RbScMnCl6 in P312 by r2SCAN meta-GGA → formation energy -2.17 eV/atom
Ba4SiGeO8 in Pmn21, at 8 GPa by r2SCAN meta-GGA → cell volume per atom 15.1 Å^3/atom
1T-GeI2 by DFT-LDA → cell volume per atom 33.0 Å^3/atom; vs experimental value: GeI2 (P-6m2): volume 32.94 Å³/atom (diffraction)
Li2SrI4 in C2/m by DFT (PBEsol) → minimum optical phonon frequency ω_min at the Γ point (imaginary modes negative) 25.30 cm⁻¹, mean electronic dielectric constant ε_∞ 3.447, static refractive index n(0) averaged over directions 1.857